DFT results

PtGeS (space group Pca2₁, No. 29) by hybrid DFT (HSE06) → mean atomic volume 17 Å3/atom
AuCsO (space group Cmcm, No. 63) by r2SCAN+rVV10 → mean atomic volume 29 Å3/atom [lab value: AuCsO (I4/mmm): volume = 26.54 Å³/atom (diffraction)]
Ag₂BaP₄ (space group Fddd, No. 70) by r2SCAN+rVV10 → mean atomic volume 22 Å3/atom
GaLiO₂ (space group I4₁/amd, No. 141) by DFT (r2SCAN) → mean atomic volume 9 Å3/atom [lab value: GaLiO2 (Pna21): volume = 10.75 Å³/atom (diffraction)]
Bi₂BaNa₄Te (space group P4/mmm, No. 123) by r2SCAN+rVV10 → mean atomic volume 33 Å3/atom
Cs2Nb3ReO12 (space group R3m) by DFT (r2SCAN) → mean atomic volume 16 Å3/atom
RbHClF (space group R3m, No. 160) by DFT (r2SCAN) → mean atomic volume 27 Å3/atom
Ta₂MgBaO₆ (space group R3, No. 146) by DFT (PBEsol) → mean atomic volume 13 Å3/atom
Hf₄N₅ (space group C2/m, No. 12) by DFT (PBE) → mean atomic volume 13 Å3/atom
KSrBi2O6 (space group I-42m) by DFT (PBEsol) → mean atomic volume 15 Å3/atom
CdCs₂I₂Cl₂ (space group I4/mmm, No. 139) by r2SCAN+rVV10 → mean atomic volume 38 Å3/atom
ordered Ga₀.₄Al₀.₆ (space group P4/mmm, No. 123) by DFT (r2SCAN) → mean atomic volume 17 Å3/atom
CaLiP (space group P4/nmm, No. 129) by r2SCAN+rVV10 → mean atomic volume 19 Å3/atom
Ag₂LuSi₂ (space group I4/mmm, No. 139) by DFT (r2SCAN) → mean atomic volume 18 Å3/atom
Ru₂SrO₆ (space group P3̄1m, No. 162) by DFT (r2SCAN) → mean atomic volume 14 Å3/atom
AlMgGe (space group P4/nmm, No. 129) by DFT (PBEsol) → mean atomic volume 19 Å3/atom
Ni₂CaGeP (space group I4mm, No. 107) by DFT (r2SCAN) → mean atomic volume 15 Å3/atom
NH4AgCl4 (space group P-4) by vdW-DF-cx → mean atomic volume 19 Å3/atom
KCaBr2Cl (space group Cmcm) by r2SCAN+rVV10 → mean atomic volume 30 Å3/atom
Mo₃Rb₂As₃ (space group P6̄m2, No. 187) by r2SCAN+rVV10 → mean atomic volume 26 Å3/atom
ordered MoTe₀.₅Se₁.₅ (space group P3m1, No. 156) by optB86b-vdW → mean atomic volume 22 Å3/atom
PbPt₄PdGe (space group P4/mmm, No. 123) by DFT (r2SCAN) → mean atomic volume 17 Å3/atom
BiBr3 (space group P21/c) by r2SCAN+rVV10 → mean atomic volume 31 Å3/atom [lab value: volume = 33.01 Å³/atom (diffraction)]
MoNbSeS₂ (space group P2₁/m, No. 11) by DFT (r2SCAN) → mean atomic volume 18 Å3/atom